DFT results

compound & space group & case & method & remark & calculated E_g [eV] & experiment \\
\hline
ordered PbS0.5Se0.5 & P4/nmm, #129 & - & rVV10 & - & 0.25 & PbS0.5Se0.5 (alloy, Fm-3m): band gap = 0.33 eV (300 K) \\
SrPb2Sb2 & R-3m, #166 & - & mBEEF & - & 0.00 & - \\
SO2 & Aea2, #41 & - & GW (G0W0@r2SCAN) & - & 7.03 & - \\
NiCu5 & Cmmm & - & HSE06 & - & 0.00 & - \\
MgSiB4 & Pmmm, #47 & - & HSE06 & - & 0.00 & - \\
Zr4Si2CN & P-3m1, #164 & on the lattice of Ti4Si2CN & PBEsol & - & 0.00 & - \\
BaFeS2O8 & P-3m1, #164 & -0.75% uniaxial strain along [0001] & r2SCAN0 & - & 5.21 & - \\
SbS & P-3m1, #164 & - & MS2 & - & 0.00 & - \\
Pb5SiO8 & P-1 & - & LAK & - & 2.63 & - \\
W & Fd-3m, #227 & +0.75% biaxial strain in the (001) plane & PBEsol & - & 0.00 & unstrained W (Im-3m): band gap = 0 eV (a metal, no gap) \\
ZnBi2O6 & Pnnm, #58 & on the lattice of NiBi2O6 & HSE06 & - & 0.79 & ZnBi2O6 (P42/mnm): band gap = 1.8 eV (approximate, n-type conducting) \\
Pb5Se5S & C2/m, #12 & - & r2SCAN & - & 0.00 & - \\
In2Ga3P4Sb & Cm, #8 & - & rSCAN & - & 1.03 & - \\
ZnCdGe2P2As2 & C2, #5 & +1.5% shear strain between [010] and [100] & HSE06 & - & 1.28 & - \\
AuAgSn4 & C2/m & - & r2SCAN & - & 0.00 & - \\
Li4NiN2 & Immm, #71 & - & HSE06 & not the ground state & 2.17 & - \\